Simulation summary

Task: estimate the r2SCAN+SOC result for the (11-20) surface of MoTaZr2C4 (space group No. 160) (6.4 Å thick film).
Answer: work function Φ 3.55 eV

Q: What does MACE-MPA-0+D3(BJ) (machine-learned potential) give for ordered Cd0.75Zn0.25S0.5Te0.5 (space group No. 156)?
A: The volume per atom is 28.4 Å^3/atom.

Task: estimate the PBE0 result for VMnCuO4 (space group No. 63) (remark: not the ground state).
Answer: calculated largest spacing between adjacent energy levels near the Fermi level 2.914 eV, calculated HOMO-LUMO energy gap ΔEHL 2.914 eV and maximum spin magnetic moment on a single atom 4.530 μ_B

Task: estimate the PET-MAD-S 1.6 (machine-learned potential) result for the (11-20) surface of Zr2BTe (space group P63/mmc) (7.2 Å film).
Answer: surface energy σ 1.86 J m⁻²

Task: estimate the DFT (r2SCAN) result for a neutral Te vacancy (3-fold site) in CsMnTe2 (space group P-1) (32-atom cell).
Answer: avg. 1NN radial relaxation around the defect (+ outward, − inward) 0.327 Å and maximum host-atom displacement 0.635 Å

Q: What does hybrid DFT (HSE06) give for the (100) surface of GaZnAg3Mg (space group No. 11) (7.4 Å thick film) (remark: doubtful)?
A: The DOS within ~0.2 eV of EF is 0.406 states/eV per atom.

Q: What does DFT-PBEsol give for MoBa2S4 (space group No. 139)?
A: The volume per atom is 24.1 Å^3/atom.

Q: What does r2SCAN+D3(BJ)-ATM give for substitutional Se on the O site (Se_O) (3-fold site) in fergusonite lutetium niobate (space group No. 15) (site fraction 1/16)?
A: The substitutional energy is 5.72 eV.

Q: What does PET-OMat-S (machine-learned potential) give for Ni2PtFe4Mn (space group No. 8)?
A: The volume per atom is 12.5 Å^3/atom.

Q: What does DFT (r2SCAN) give for the (100) surface of Cs2PtF4Cl2 (space group I4/mmm) (3.5 Å film)?
A: The surface energy σ is 0.19 J m⁻².

In experiments on NiO (R-3m), the band gap is 4.0 eV (powder, O K-edge x-ray emission and absorption).
Q: What does mBEEF give for nickel monoxide (NiO) (space group No. 166)?
A: The calculated largest spacing between adjacent energy levels near the Fermi level is 2.280 eV and the calculated HOMO-LUMO energy gap ΔEHL is 2.280 eV.

Task: estimate the DFT (r2SCAN) result for the (100) surface of Pd4PtNb (space group No. 65) (3.9 Å thick film).
Answer: DOS within ~0.2 eV of EF 0.952 states/eV per atom